Relaxed structures from a DFT study of Zn on Dy's site in Dy2O3 (Ia-3)

They can include metastable forms and reference structures, such as a clean host or a free molecule. Learned potentials proposed many of the starting structures, and made any amorphous part.

A periodic cell (Dy31O48Zn, charge -3), relaxed in r2SCAN with forces of up to 0.10 eV/Å left:
80
Lattice="0 0 -10.5989 0 10.5989 0 10.5989 0 0" pbc="T T T"
Dy 5.268 5.279 -10.578
Dy 7.939 7.598 -10.58
Dy 5.338 10.54 -10.567
Dy 0.086 0.063 -10.546
Dy 2.572 2.903 -10.506
Dy 2.693 8.315 -10.542
O 4.155 1.567 -9.942
O 6.793 3.91 -9.565
O 1.509 6.673 -9.568
O 9.11 9.226 -9.549
O 4.421 8.93 -9.355
O 9.486 1.514 -9.22
O 0.945 3.94 -9.207
O 6.377 6.746 -9.207
O 6.719 1 -9.089
O 3.892 4.266 -9.084
O 9.233 6.344 -9.109
O 1.361 9.446 -9.086
Zn 2.067 0.728 -8.544
Dy 5.267 2.579 -8.334
Dy 0.015 7.943 -8.281
Dy 2.286 5.296 -7.953
Dy 7.604 5.283 -7.955
Dy 8.314 10.589 -7.947
Dy 0.066 2.604 -7.648
Dy 5.254 7.99 -7.582
O 9.252 4.255 -6.8
O 3.916 6.299 -6.793
O 6.713 9.545 -6.806
O 6.387 3.821 -6.693
O 1.037 6.776 -6.658
O 9.559 9.075 -6.654
O 1.339 1.001 -6.645
O 4.402 1.64 -6.572
O 9.107 1.359 -6.34
O 1.515 3.906 -6.337
O 6.796 6.658 -6.33
O 3.989 9.056 -6.098
Dy 5.283 0.007 -5.367
Dy 2.688 2.246 -5.346
Dy 7.95 2.978 -5.326
Dy 0.013 5.271 -5.303
Dy 5.287 5.255 -5.323
Dy 2.678 7.585 -5.284
Dy 7.94 8.275 -5.295
Dy 0.012 10.577 -5.281
O 9.109 6.65 -4.257
O 6.836 1.369 -4.248
O 3.801 3.902 -4.25
O 1.488 9.188 -4.239
O 1.037 1.474 -3.917
O 9.544 3.794 -3.936
O 4.27 6.733 -3.904
O 6.376 9.088 -3.919
O 3.941 1.025 -3.794
O 6.671 4.239 -3.808
O 1.362 6.31 -3.772
O 9.236 9.513 -3.782
Dy 5.299 2.618 -2.972
Dy 0.015 7.943 -2.971
Dy 8.278 5.29 -2.653
Dy 2.326 10.578 -2.662
Dy 7.627 10.585 -2.656
Dy 3.005 5.257 -2.625
Dy 0.007 2.637 -2.323
Dy 5.305 7.935 -2.318
O 9.257 1.044 -1.491
O 1.356 4.245 -1.49
O 6.664 6.319 -1.489
O 3.945 9.528 -1.527
O 6.412 1.465 -1.41
O 4.275 3.821 -1.391
O 9.523 6.808 -1.384
O 1.058 9.114 -1.365
O 1.503 1.381 -1.161
O 9.091 3.933 -1.057
O 6.847 9.184 -1.091
O 3.795 6.658 -1.043
Dy 7.937 2.297 -0.009
Dy 0.004 5.327 -0.015

A periodic cell (Dy31O48Zn, charge -2, atomic moments summing to 0.7 μB), relaxed in r2SCAN with forces of up to 0.12 eV/Å left:
80
Lattice="0 0 -10.5989 0 10.5989 0 10.5989 0 0" pbc="T T T"
Dy 0.048 0.052 -10.578
Dy 2.591 2.959 -10.559
Dy 5.288 5.289 -10.575
Dy 7.943 7.606 -10.583
Dy 2.693 8.294 -10.575
Dy 5.289 10.536 -10.544
O 3.841 1.357 -9.607
O 6.789 3.91 -9.558
O 1.506 6.678 -9.569
O 9.125 9.233 -9.555
O 4.421 8.887 -9.375
O 9.491 1.517 -9.234
O 0.994 3.891 -9.233
O 6.387 6.741 -9.214
O 6.673 1.023 -9.1
O 3.904 4.229 -9.097
O 9.247 6.352 -9.104
O 1.4 9.519 -9.118
Zn 2.275 0.612 -8.508
Dy 5.273 2.596 -8.279
Dy 0.03 7.96 -8.295
Dy 2.3 5.3 -7.954
Dy 7.614 5.29 -7.951
Dy 8.301 10.595 -7.957
Dy 0.042 2.62 -7.655
Dy 5.262 7.984 -7.585
O 1.389 1.024 -6.764
O 9.255 4.247 -6.805
O 3.926 6.289 -6.799
O 6.71 9.557 -6.809
O 6.389 3.811 -6.687
O 1.044 6.783 -6.673
O 9.568 9.091 -6.68
O 4.398 1.65 -6.544
O 9.125 1.361 -6.354
O 1.513 3.914 -6.354
O 6.805 6.661 -6.332
O 3.992 9.053 -6.101
Dy 5.281 0.001 -5.353
Dy 2.692 2.277 -5.334
Dy 7.961 2.974 -5.316
Dy 0.011 5.284 -5.31
Dy 5.304 5.27 -5.314
Dy 2.685 7.582 -5.289
Dy 7.949 8.29 -5.305
Dy 0.032 10.576 -5.318
O 9.111 6.665 -4.263
O 1.492 9.195 -4.255
O 6.839 1.373 -4.229
O 3.808 3.91 -4.242
O 1.036 1.479 -3.948
O 9.553 3.802 -3.939
O 4.275 6.741 -3.906
O 6.385 9.087 -3.911
O 3.934 1.031 -3.789
O 6.679 4.241 -3.806
O 1.366 6.312 -3.774
O 9.245 9.547 -3.809
Dy 5.304 2.619 -2.987
Dy 0.009 7.951 -2.987
Dy 8.285 5.299 -2.659
Dy 2.315 10.582 -2.671
Dy 3.002 5.267 -2.638
Dy 7.616 10.585 -2.647
Dy 0 2.641 -2.333
Dy 5.306 7.941 -2.313
O 9.238 1.058 -1.501
O 1.36 4.242 -1.494
O 6.668 6.325 -1.489
O 3.933 9.545 -1.524
O 6.346 1.465 -1.372
O 4.255 3.775 -1.357
O 9.533 6.808 -1.382
O 1.047 9.115 -1.375
O 1.507 1.382 -1.129
O 9.093 3.934 -1.06
O 3.802 6.645 -1.053
O 6.816 9.204 -1.051
Dy 7.925 2.303 -0.011
Dy 10.597 5.323 -0.017

A periodic cell (Dy31O48Zn, charge -1), relaxed in r2SCAN with forces of up to 0.13 eV/Å left:
80
Lattice="0 0 -10.5989 0 10.5989 0 10.5989 0 0" pbc="T T T"
Dy 7.974 2.287 -10.59
O 3.802 1.394 -9.557
O 6.787 3.939 -9.566
O 1.48 6.685 -9.578
O 9.122 9.262 -9.631
O 9.494 1.563 -9.188
O 1.038 3.831 -9.23
O 6.335 6.821 -9.24
O 4.243 9.125 -9.242
O 6.649 1.041 -9.115
O 3.925 4.277 -9.097
O 9.205 6.367 -9.123
O 1.377 9.552 -9.091
Dy 5.293 2.661 -8.302
Dy 0.001 8.002 -8.337
Dy 2.954 0.014 -7.979
Dy 8.325 0.025 -8.011
Dy 2.291 5.322 -7.962
Dy 7.596 5.313 -7.966
Dy 10.581 2.649 -7.635
Dy 5.284 7.977 -7.623
O 1.361 1.066 -6.793
O 9.215 4.272 -6.806
O 3.915 6.366 -6.804
O 6.663 9.575 -6.816
O 4.245 1.522 -6.674
O 6.336 3.819 -6.677
O 1.029 6.817 -6.687
O 9.542 9.12 -6.703
O 6.779 6.687 -6.359
O 3.784 9.248 -6.355
O 9.091 1.383 -6.339
O 1.498 3.955 -6.345
Dy 5.287 0.019 -5.313
Dy 10.585 0.013 -5.315
Dy 2.631 2.319 -5.304
Dy 7.946 3.002 -5.305
Dy 5.285 5.314 -5.309
Dy 10.588 5.31 -5.307
Dy 2.627 7.627 -5.311
Dy 7.936 8.313 -5.326
O 6.789 1.383 -4.256
O 3.791 3.943 -4.258
O 9.081 6.683 -4.268
O 1.468 9.233 -4.263
O 1.013 1.506 -3.944
O 9.545 3.809 -3.93
O 4.235 6.81 -3.939
O 6.327 9.11 -3.942
O 3.91 1.056 -3.81
O 6.655 4.265 -3.812
O 1.354 6.365 -3.806
O 9.205 9.564 -3.833
Dy 5.284 2.656 -2.996
Dy 10.574 7.978 -2.994
Dy 8.286 5.298 -2.659
Dy 2.263 0.031 -2.626
Dy 7.608 0.003 -2.642
Dy 2.973 5.315 -2.649
Dy 0.002 2.605 -2.261
Dy 5.272 7.964 -2.313
O 9.245 0.979 -1.463
O 1.355 4.282 -1.498
O 6.655 6.355 -1.511
O 3.896 9.569 -1.507
O 6.339 1.499 -1.389
O 4.244 3.819 -1.376
O 9.534 6.793 -1.39
O 0.968 9.151 -1.367
O 1.546 1.429 -1.103
O 9.094 3.919 -1.053
O 6.764 9.233 -1.06
O 3.778 6.694 -1.05
Zn 10.45 10.433 -0.14
Dy 5.278 0.018 -0.013
Dy 2.623 2.99 -0.009
Dy 5.282 5.318 -0.006
Dy 10.584 5.308 -0.007
Dy 7.948 7.632 -0.021
Dy 2.585 8.355 -0.006

A periodic cell (Dy31O48Zn, charge -1), relaxed in r2SCAN with forces of up to 0.14 eV/Å left:
80
Lattice="0 0 -10.5989 0 10.5989 0 10.5989 0 0" pbc="T T T"
Dy 2.647 2.993 -10.584
Dy 7.965 7.626 -10.591
Dy 5.312 10.597 -10.591
Zn 0.252 0.26 -10.344
O 6.809 3.921 -9.558
O 3.821 1.383 -9.544
O 1.499 6.698 -9.548
O 9.011 9.159 -9.46
O 9.636 1.46 -9.248
O 1.055 3.82 -9.216
O 6.342 6.794 -9.227
O 4.253 9.12 -9.21
O 6.698 1.052 -9.1
O 3.934 4.262 -9.096
O 9.238 6.326 -9.104
O 1.349 9.636 -9.14
Dy 5.319 2.653 -8.296
Dy 10.581 8.005 -8.336
Dy 2.992 0.015 -7.952
Dy 7.615 5.301 -7.959
Dy 8.318 10.583 -7.972
Dy 2.302 5.319 -7.947
Dy 0.015 2.648 -7.606
Dy 5.306 7.959 -7.608
O 1.382 1.056 -6.778
O 9.23 4.252 -6.798
O 3.93 6.35 -6.792
O 6.676 9.561 -6.793
O 4.262 1.503 -6.665
O 6.349 3.807 -6.668
O 1.04 6.81 -6.678
O 9.578 9.11 -6.651
O 9.119 1.389 -6.346
O 1.503 3.934 -6.337
O 6.798 6.673 -6.347
O 3.8 9.231 -6.347
Dy 10.597 0.008 -5.287
Dy 2.652 2.303 -5.28
Dy 7.958 2.991 -5.293
Dy 5.304 5.305 -5.294
Dy 10.594 5.311 -5.301
Dy 2.64 7.615 -5.299
Dy 7.957 8.297 -5.301
Dy 5.298 10.595 -5.287
O 6.794 1.372 -4.257
O 9.087 6.662 -4.261
O 1.495 9.238 -4.274
O 3.807 3.931 -4.25
O 1.051 1.499 -3.901
O 9.56 3.805 -3.922
O 4.252 6.798 -3.927
O 6.339 9.088 -3.936
O 3.921 1.041 -3.79
O 6.672 4.252 -3.801
O 1.371 6.342 -3.806
O 9.223 9.552 -3.808
Dy 5.3 2.64 -2.984
Dy 0.007 7.965 -2.974
Dy 7.626 0.008 -2.633
Dy 2.991 5.306 -2.641
Dy 8.297 5.298 -2.641
Dy 2.263 10.582 -2.595
Dy 10.583 2.626 -2.28
Dy 5.298 7.958 -2.302
O 9.161 1.136 -1.584
O 1.388 4.253 -1.48
O 6.662 6.339 -1.511
O 3.948 9.579 -1.489
O 6.326 1.496 -1.361
O 4.252 3.801 -1.369
O 9.552 6.791 -1.376
O 1.139 9.01 -1.442
O 1.46 1.35 -0.963
O 9.109 3.948 -1.021
O 3.805 6.677 -1.039
O 6.791 9.224 -1.047
Dy 8.003 2.264 -0.017
Dy 0.007 5.313 -0.002
Dy 5.311 5.299 -0.004
Dy 2.626 8.319 -0.016

A periodic cell (Dy31O48Zn, charge -2, atomic moments summing to 0.6 μB), relaxed in r2SCAN with forces of up to 0.17 eV/Å left:
80
Lattice="0 0 -10.5989 0 10.5989 0 10.5989 0 0" pbc="T T T"
Dy 5.304 0.021 -10.582
Dy 2.652 2.999 -10.596
Dy 0.012 5.319 -10.586
Dy 5.319 5.324 -10.58
Dy 7.986 7.661 -10.572
Dy 2.623 8.321 -10.566
Zn 10.597 0.1 -10.2
O 3.826 1.404 -9.527
O 6.805 3.94 -9.544
O 1.505 6.66 -9.536
O 9.086 9.238 -9.467
O 9.48 1.557 -9.161
O 1.05 3.821 -9.202
O 6.364 6.816 -9.207
O 4.302 9.138 -9.197
O 6.666 1.053 -9.083
O 3.957 4.289 -9.07
O 9.227 6.346 -9.089
O 1.438 9.451 -8.959
Dy 5.315 2.661 -8.281
Dy 10.597 7.975 -8.267
Dy 2.99 0.017 -7.948
Dy 8.286 0.016 -7.94
Dy 2.311 5.309 -7.94
Dy 7.619 5.305 -7.943
Dy 0.005 2.649 -7.608
Dy 5.311 7.972 -7.594
O 1.379 1.061 -6.781
O 9.233 4.267 -6.772
O 3.939 6.355 -6.782
O 6.675 9.566 -6.771
O 1.044 6.787 -6.656
O 4.27 1.522 -6.648
O 6.356 3.815 -6.644
O 9.546 9.104 -6.638
O 9.102 1.39 -6.308
O 1.505 3.935 -6.327
O 6.801 6.676 -6.327
O 3.819 9.24 -6.328
Dy 5.3 0.011 -5.281
Dy 10.598 0.006 -5.286
Dy 2.645 2.308 -5.278
Dy 7.968 3.003 -5.261
Dy 0.008 5.303 -5.277
Dy 5.302 5.312 -5.279
Dy 2.645 7.619 -5.3
Dy 7.956 8.3 -5.275
O 9.093 6.663 -4.251
O 1.478 9.226 -4.315
O 6.783 1.392 -4.245
O 3.797 3.947 -4.234
O 1.023 1.499 -3.961
O 9.571 3.823 -3.904
O 4.266 6.821 -3.912
O 6.343 9.107 -3.919
O 3.928 1.041 -3.81
O 6.668 4.267 -3.775
O 1.385 6.347 -3.81
O 9.222 9.555 -3.789
Dy 5.277 2.65 -2.971
Dy 0.026 7.969 -2.97
Dy 7.634 0.038 -2.623
Dy 2.998 5.341 -2.613
Dy 8.31 5.305 -2.619
Dy 2.301 10.572 -2.607
Dy 0.044 2.62 -2.276
Dy 5.313 7.977 -2.278
O 9.147 1.204 -1.61
O 1.387 4.34 -1.462
O 6.69 6.367 -1.479
O 1.234 8.932 -1.482
O 3.978 9.583 -1.476
O 6.305 1.513 -1.359
O 4.278 3.851 -1.357
O 9.549 6.814 -1.36
O 1.724 1.53 -1.254
O 9.116 3.968 -1.007
O 3.834 6.697 -1.01
O 6.815 9.25 -1.031
Dy 7.989 2.302 -0.016

A periodic cell (Dy31O48Zn, charge -1), relaxed in r2SCAN with forces of up to 0.13 eV/Å left:
80
Lattice="0 0 -10.5989 0 10.5989 0 10.5989 0 0" pbc="T T T"
Dy 2.635 2.971 -10.597
Zn 0.139 0.13 -10.471
O 3.826 1.373 -9.558
O 6.808 3.913 -9.569
O 1.496 6.686 -9.565
O 9.061 9.182 -9.53
O 9.627 1.452 -9.257
O 1.052 3.816 -9.227
O 6.344 6.79 -9.241
O 4.249 9.108 -9.23
O 6.695 1.036 -9.114
O 3.933 4.251 -9.104
O 9.232 6.329 -9.118
O 1.352 9.617 -9.149
Dy 10.594 7.995 -8.351
Dy 5.316 2.641 -8.308
Dy 2.98 0.004 -7.975
Dy 2.301 5.307 -7.959
Dy 7.613 5.292 -7.97
Dy 8.329 10.576 -7.996
Dy 0.012 2.626 -7.629
Dy 5.3 7.95 -7.622
O 1.382 1.043 -6.784
O 9.231 4.241 -6.814
O 3.929 6.342 -6.803
O 6.676 9.549 -6.812
O 4.26 1.497 -6.677
O 6.35 3.798 -6.68
O 1.04 6.799 -6.688
O 9.572 9.098 -6.676
O 9.117 1.371 -6.36
O 6.795 6.663 -6.36
O 3.795 9.223 -6.36
O 1.505 3.924 -6.349
Dy 2.65 2.293 -5.293
Dy 7.959 2.979 -5.31
Dy 5.301 5.292 -5.308
Dy 10.597 5.295 -5.312
Dy 2.639 7.604 -5.309
Dy 7.952 8.287 -5.316
Dy -0.001 10.593 -5.302
Dy 5.297 10.589 -5.306
O 6.799 1.359 -4.265
O 3.806 3.92 -4.259
O 9.089 6.653 -4.272
O 1.491 9.223 -4.272
O 1.044 1.487 -3.915
O 9.558 3.788 -3.933
O 4.249 6.786 -3.938
O 6.337 9.08 -3.947
O 3.922 1.032 -3.802
O 6.672 4.241 -3.815
O 1.368 6.335 -3.811
O 9.221 9.541 -3.825
Dy 5.301 2.631 -2.996
Dy 0.001 7.958 -2.983
Dy 2.987 5.291 -2.65
Dy 8.295 5.284 -2.657
Dy 2.258 10.585 -2.606
Dy 7.627 10.591 -2.643
Dy 10.585 2.605 -2.28
Dy 5.293 7.944 -2.314
O 9.192 1.07 -1.548
O 1.38 4.24 -1.492
O 6.662 6.329 -1.521
O 3.934 9.564 -1.502
O 6.338 1.483 -1.377
O 4.25 3.787 -1.378
O 9.55 6.775 -1.388
O 1.079 9.052 -1.418
O 3.797 6.668 -1.051
O 6.785 9.212 -1.06
O 1.461 1.344 -0.984
O 9.107 3.925 -1.037
Dy 8.004 2.249 -0.016
Dy 0.003 5.298 -0.011
Dy 5.304 5.288 -0.012
Dy 7.967 7.618 -0.01
Dy 2.613 8.32 -0.024
Dy 5.308 10.589 -0.007

A periodic cell (Dy63O96Zn, charge -1), relaxed in r2SCAN:
160
Lattice="-10.5989 -10.5989 0 -10.5989 0 -10.5989 0 -10.5989 -10.5989" pbc="T T T"
Zn -21.176 -21.159 -21.165
O -12.083 -11.966 -20.179
O -14.85 -14.396 -19.827
O -17.264 -16.939 -19.693
Dy -13.584 -15.892 -18.554
Dy -12.862 -10.608 -18.596
Dy -15.893 -13.244 -18.205
Dy -10.594 -7.969 -18.227
O -17.266 -14.85 -17.388
O -14.52 -11.643 -17.398
O -9.219 -9.547 -17.375
O -16.938 -19.692 -17.264
O -14.849 -17.386 -17.267
O -11.632 -12.092 -17.271
O -19.691 -17.264 -16.938
O -14.396 -14.522 -16.946
O -12.086 -9.226 -16.942
Dy -13.244 -18.204 -15.894
Dy -15.891 -15.892 -15.892
Dy -18.554 -13.585 -15.894
Dy -13.245 -12.897 -15.907
Dy -10.597 -10.595 -15.902
Dy -7.945 -8.288 -15.896
O -12.095 -14.524 -14.853
O -14.402 -9.23 -14.852
O -14.395 -19.827 -14.85
O -17.386 -17.266 -14.85
O -9.102 -11.972 -14.849
O -11.643 -17.399 -14.52
O -16.944 -14.396 -14.523
O -14.853 -12.095 -14.524
O -9.551 -9.101 -14.519
O -11.642 -6.801 -14.526
O -14.522 -16.945 -14.397
O -19.826 -14.853 -14.399
O -9.23 -14.852 -14.4
O -11.971 -11.641 -14.401
O -6.671 -9.556 -14.398
Dy -15.892 -18.554 -13.584
Dy -10.602 -13.248 -13.592
Dy -12.911 -5.302 -13.251
Dy -18.204 -15.893 -13.245
Dy -12.897 -15.907 -13.245
Dy -13.592 -10.602 -13.248
Dy -8.293 -10.599 -13.247
Dy -2.966 -10.603 -13.227
Dy -10.61 -18.599 -12.86
Dy -5.303 -13.251 -12.91
Dy -15.905 -13.245 -12.897
Dy -10.598 -7.949 -12.904
O -11.969 -20.18 -12.078
O -9.227 -16.947 -12.086
O -14.523 -14.854 -12.094
O -17.266 -11.631 -12.093
O -6.679 -11.646 -12.095
O -11.969 -9.557 -12.095
O -9.225 -6.346 -12.095
O -11.64 -14.402 -11.971
O -20.164 -12.098 -11.981
O -9.558 -12.095 -11.969
O -14.849 -9.102 -11.971
O -4.256 -9.111 -11.969
O -6.345 -6.796 -11.968
O -11.653 -3.823 -11.979
O -3.824 -11.978 -11.652
O -12.094 -17.271 -11.632
O -17.397 -14.52 -11.643
O -6.801 -14.527 -11.642
O -14.4 -11.971 -11.641
O -9.102 -9.227 -11.639
O -12.095 -6.678 -11.646
Dy -7.97 -18.231 -10.594
Dy -10.595 -15.904 -10.597
Dy -13.247 -13.593 -10.601
Dy -18.596 -12.862 -10.61
Dy -7.95 -12.904 -10.598
Dy -15.901 -10.598 -10.594
Dy -10.598 -10.598 -10.598
Dy -5.295 -10.6 -10.602
Dy -13.247 -8.293 -10.599
Dy -2.6 -8.339 -10.592
Dy -7.949 -7.604 -10.596
Dy -10.602 -5.292 -10.601
Dy -5.298 -5.3 -10.599
Dy -13.227 -2.965 -10.603
O -9.102 -14.519 -9.551
O -12.095 -11.97 -9.558
O -6.796 -9.226 -9.555
O -14.397 -6.67 -9.556
O -3.798 -6.678 -9.554
O -9.105 -3.922 -9.563
O -17.374 -9.219 -9.547
O -9.546 -17.376 -9.219
O -14.852 -14.401 -9.229
O -16.943 -12.084 -9.225
O -6.348 -12.095 -9.225
O -11.639 -9.102 -9.227
O -1.007 -9.121 -9.232
O -9.556 -6.794 -9.226
O -11.972 -14.851 -9.102
O -9.228 -11.64 -9.102
O -14.518 -9.55 -9.101
O -3.925 -9.564 -9.104
O -6.673 -6.343 -9.102
O -11.969 -4.253 -9.111
O -9.238 -0.999 -9.13
Dy -10.599 -13.248 -8.293
Dy -5.291 -7.953 -8.299
Dy -15.895 -7.946 -8.288
Dy -10.592 -2.595 -8.341
Dy -18.229 -10.593 -7.971
Dy -8.301 -5.289 -7.952
Dy -2.994 -5.304 -7.953
Dy -8.287 -15.896 -7.946
Dy -12.904 -10.598 -7.95
Dy -7.605 -10.596 -7.948
Dy -10.596 -7.948 -7.605
Dy -5.306 -2.644 -7.613
O -14.527 -11.642 -6.8
O -9.227 -9.555 -6.795
O -11.968 -6.345 -6.797
O -1.371 -6.348 -6.802
O -6.676 -4.252 -6.8
O -9.556 -14.399 -6.672
O -11.647 -12.096 -6.679
O -6.344 -9.103 -6.671
O -4.253 -6.801 -6.674
O -9.556 -3.796 -6.678
O -6.796 -11.969 -6.346
O -12.096 -9.225 -6.348
O -9.103 -6.672 -6.343
O -3.812 -3.932 -6.348
O -6.803 -1.37 -6.348
Dy -13.252 -12.911 -5.302
Dy -10.601 -10.602 -5.294
Dy -5.301 -10.6 -5.298
Dy -7.954 -8.301 -5.288
Dy -2.645 -7.613 -5.305
Dy -10.6 -5.298 -5.3
Dy -5.307 -5.306 -5.305
Dy 0 -5.3 -5.3
Dy -7.954 -2.993 -5.304
Dy -5.298 0 -5.299
O -9.111 -11.969 -4.261
O -6.802 -6.675 -4.252
O -1.508 -3.937 -4.262
O -9.565 -9.106 -3.922
O -6.349 -3.811 -3.931
O -4.26 -1.507 -3.934
O -11.979 -11.651 -3.823
O -6.679 -9.556 -3.797
O -3.933 -6.349 -3.811
Dy -10.601 -13.23 -2.969
Dy -5.305 -7.955 -2.993
Dy -8.34 -10.597 -2.597
Dy -7.614 -5.306 -2.644
O -3.935 -4.259 -1.507
O -6.348 -6.803 -1.371
O -9.129 -9.24 -1
Dy -5.299 -5.298 -0.001

A periodic cell (Dy63O96Zn, charge +1, atomic moments summing to 1.8 μB), relaxed in r2SCAN:
160
Lattice="-10.5989 -10.5989 0 -10.5989 0 -10.5989 0 -10.5989 -10.5989" pbc="T T T"
O -11.995 -11.918 -20.244
O -14.84 -14.388 -19.838
O -17.282 -16.953 -19.708
Dy -12.878 -10.621 -18.564
Dy -13.587 -15.887 -18.548
Dy -15.9 -13.246 -18.211
Dy -10.57 -7.958 -18.22
O -17.274 -14.851 -17.395
O -14.518 -11.643 -17.407
O -9.224 -9.558 -17.388
O -16.952 -19.709 -17.281
O -14.851 -17.394 -17.275
O -11.642 -12.1 -17.299
O -19.707 -17.282 -16.952
O -12.098 -9.229 -16.992
O -14.408 -14.526 -16.947
Dy -13.246 -18.21 -15.9
Dy -15.901 -15.901 -15.902
Dy -18.547 -13.588 -15.889
Dy -13.25 -12.91 -15.905
Dy -15.898 -10.599 -15.897
Dy -10.601 -10.602 -15.897
Dy -7.947 -8.294 -15.889
O -17.394 -17.275 -14.852
O -12.1 -14.531 -14.855
O -9.11 -11.969 -14.855
O -14.398 -9.228 -14.857
O -14.387 -19.838 -14.84
O -11.643 -17.408 -14.518
O -16.947 -14.408 -14.526
O -14.853 -12.101 -14.53
O -9.558 -9.106 -14.529
O -11.646 -6.797 -14.531
O -14.526 -16.947 -14.409
O -9.227 -14.858 -14.397
O -19.837 -14.841 -14.389
O -11.974 -11.646 -14.414
O -6.666 -9.552 -14.401
Dy -15.887 -18.548 -13.588
Dy -10.601 -13.251 -13.592
Dy -12.91 -15.905 -13.251
Dy -13.591 -10.601 -13.251
Dy -18.21 -15.901 -13.248
Dy -8.292 -10.599 -13.246
Dy -2.977 -10.628 -13.239
Dy -12.905 -5.309 -13.25
Dy -10.623 -18.566 -12.877
Dy -15.903 -13.251 -12.91
Dy -5.309 -13.251 -12.905
Dy -10.598 -7.951 -12.905
O -9.229 -16.997 -12.097
O -14.53 -14.855 -12.101
O -17.297 -11.643 -12.101
O -6.669 -11.64 -12.092
O -11.972 -9.555 -12.095
O -9.228 -6.341 -12.088
O -11.922 -20.244 -11.994
O -11.645 -14.415 -11.974
O -9.555 -12.095 -11.973
O -14.855 -9.111 -11.969
O -4.203 -9.1 -11.969
O -6.339 -6.799 -11.971
O -11.641 -3.81 -11.974
O -20.239 -12.003 -11.926
O -12.101 -17.299 -11.643
O -17.407 -14.519 -11.643
O -6.797 -14.532 -11.645
O -14.413 -11.975 -11.646
O -3.81 -11.973 -11.64
O -9.101 -9.224 -11.642
O -12.091 -6.669 -11.639
Dy -7.959 -18.223 -10.57
Dy -10.601 -15.898 -10.601
Dy -13.25 -13.592 -10.601
Dy -18.564 -12.879 -10.623
Dy -7.951 -12.905 -10.599
Dy -15.896 -10.602 -10.601
Dy -10.597 -10.598 -10.598
Dy -5.301 -10.596 -10.596
Zn 0 -10.595 -10.594
Dy -13.246 -8.293 -10.598
Dy -2.634 -8.32 -10.575
Dy -7.946 -7.605 -10.597
Dy -10.596 -5.3 -10.597
Dy -5.298 -5.3 -10.599
Dy -13.239 -2.976 -10.628
O -9.106 -14.529 -9.558
O -12.095 -11.973 -9.555
O -17.387 -9.225 -9.558
O -6.784 -9.223 -9.551
O -14.4 -6.666 -9.552
O -3.79 -6.68 -9.554
O -9.096 -3.899 -9.555
O -0.957 -9.198 -9.273
O -9.557 -17.389 -9.224
O -14.858 -14.399 -9.227
O -16.994 -12.098 -9.228
O -6.342 -12.087 -9.229
O -11.642 -9.102 -9.224
O -9.552 -6.783 -9.223
O -9.277 -0.952 -9.206
O -11.969 -14.856 -9.11
O -9.224 -11.643 -9.101
O -14.528 -9.558 -9.106
O -3.9 -9.555 -9.097
O -6.666 -6.342 -9.097
O -11.968 -4.201 -9.101
Dy -10.598 -13.247 -8.292
Dy -15.889 -7.948 -8.293
Dy -5.294 -7.947 -8.287
Dy -10.574 -2.632 -8.321
Dy -18.221 -10.57 -7.959
Dy -12.905 -10.599 -7.951
Dy -2.987 -5.297 -7.95
Dy -8.292 -15.889 -7.948
Dy -7.605 -10.596 -7.946
Dy -8.287 -5.293 -7.947
Dy -10.596 -7.946 -7.605
Dy -5.31 -2.651 -7.61
O -14.531 -11.646 -6.797
O -9.223 -9.552 -6.783
O -1.36 -6.358 -6.81
O -11.969 -6.339 -6.8
O -6.671 -4.251 -6.789
O -9.551 -14.402 -6.666
O -11.639 -12.092 -6.669
O -6.343 -9.097 -6.666
O -4.25 -6.79 -6.671
O -9.554 -3.79 -6.68
O -6.81 -1.361 -6.358
O -6.799 -11.97 -6.34
O -12.087 -9.229 -6.342
O -9.096 -6.667 -6.343
O -3.803 -3.923 -6.346
Dy -13.25 -12.905 -5.309
Dy -10.596 -10.596 -5.301
Dy -7.947 -8.288 -5.292
Dy -2.651 -7.611 -5.309
Dy -10.598 -5.299 -5.299
Dy -5.296 -5.297 -5.295
Dy 0 -5.301 -5.3
Dy -7.951 -2.987 -5.297
Dy -5.299 -0.001 -5.299
O -6.79 -6.672 -4.25
O -9.099 -11.969 -4.205
O -1.49 -3.917 -4.247
O -9.555 -9.098 -3.898
O -6.346 -3.804 -3.922
O -4.246 -1.491 -3.916
O -11.973 -11.641 -3.809
O -6.68 -9.555 -3.789
O -3.923 -6.347 -3.803
Dy -10.627 -13.241 -2.978
Dy -5.297 -7.952 -2.986
Dy -8.321 -10.577 -2.632
Dy -7.61 -5.31 -2.65
O -3.916 -4.246 -1.49
O -6.358 -6.811 -1.359
O -9.206 -9.282 -0.95
Dy -5.3 -5.301 0
